Computed values

With PBE, we obtain for BaCa2PbS in P4/mmm a ρ_calc of 4.297 g/cm³, an average nearest-neighbor distance of 2.996 Å, a lattice parameter a of 5.432 Å, a unit cell dimension c of 5.982 Å and a mean bond length between the S site and its 6 nearest neighbours of 2.808 Å.
With PBE, we obtain for SnGe3C4 in P3m1 a calculated band gap of 1.82 eV.
Calculations on TlGaSeTe in P-6m2 with LDA (remark: doubtful: it includes the strain energy of another functional's geometry) yield a formation energy from the elements of -0.21 eV per atom.
With SevenNet-0 (machine-learned potential), we obtain for Ba2TiSnO6 in P4/mmm a formation energy from the elements of -2.68 eV per atom.
Calculations on Li2Pr2Cr3O10 in C2/m with PBE+U yield a lattice parameter a of 5.448 Å, a unit-cell parameter b of 25.44 Å, a unit cell dimension c of 3.855 Å and an angle β between the conventional lattice vectors a and c of 134.9 deg.
With PBEsol, we obtain for PbCd2S3 in Cmmm a formation energy from the elements of -0.28 eV per atom.
Calculations on paraelectric LiNbO3 with PBE yield a ρ_calc of 4.526 g/cm³, an average nearest-neighbor distance of 1.989 Å, a lattice parameter a of 5.222 Å, a unit cell dimension c of 13.78 Å and a minimum nearest-neighbour distance for Nb of 1.995 Å. In experiments on it, a = 5.138, c = 13.499 Å (diffraction). In experiments on LiNbO3 (point group 3m, R3c), the density is 4.7 g/cm³ (single crystal).
Calculations on Ta4C3Si in P63/mmc with rev-vdW-DF2 yield a density of electronic states g(E) within roughly 0.4 eV on either side of the Fermi level of 0.370 states/eV per atom.
Calculations on InGaAsP in Cm (-1% (010) biaxial strain) with PBEsol (remark: doubtful: the gap is so narrow that the bands may be inverted) yield an average electron effective mass of 0.04 m0.
Calculations on SnSi2C3 in Imm2 with rev-vdW-DF2 yield a density of electronic states g(E) within roughly 0.2 eV on either side of the Fermi level of 0.272 states/eV per atom.
Calculations on NiFe in P4/nmm (+1% (110) biaxial strain) with vdW-DF yield a total magnetic moment per atom of 1.57 Bohr magnetons per atom. In experiments on unstrained Fe0.5Ni0.5 (alloy, Fm-3m), the saturation moment per atom is 1.65 μB (magnetisation).
With MACE-MPA-0 (machine-learned potential), we obtain for cubic perovskite BaZrO3 a lowest zone-centre optic mode frequency (negative when imaginary) of 93.28 cm^-1.